r2SCAN gives Sn4PbGe5 (R3m) a density ρ of 5.882 g/cm³, an average nearest-neighbour interatomic distance of 2.617 angstrom, a lattice parameter a of 4.362 angstrom, a c-axis lattice parameter of 53.72 angstrom and a Pb-site bond length averaged over the 4 nearest neighbours of 2.755 angstrom.
LDA gives W₃ReSe₈ (P6̄m2) a DOS near EF (about ±0.4 eV) of 0.256 states/eV per atom and a highest spin magnetic moment among all atomic sites of 0.000 Bohr magnetons.
PBE predicts that SnGeTe₂ (P4/mmm) (-1% biaxial strain parallel to (100)) has a mean atomic volume of 30.3 Å^3/atom.
PBEsol gives a nanosheet of Mo₂ZrSe₆ a formation energy per atom of -0.76 eV per atom.
PET-MAD-S 1.6 (machine-learned potential) predicts that antifluorite Li₂Te (Fm3̄m) (ε = +2.25% along [001], all other strain components zero) (remark: without LO-TO splitting) has a highest optical phonon frequency at Γ of 284 cm⁻¹.
MACE-MPA-0 (machine-learned potential) gives Sc₃AlO₆ (Cm) a bulk modulus B0 of 136 GPa.
PBE+D3(BJ) gives NbS₂ (P6₃/mmc) (pressurized to 8 GPa) a DOS near EF (about ±0.2 eV) of 0.831 states/eV per atom.
PBEsol predicts that AuCu3-type LuGa₃ has a mean atomic volume of 17.8 Å^3/atom. As measured, LuGa3 (Pm-3m) has a volume of 18.11 Å³/atom (diffraction).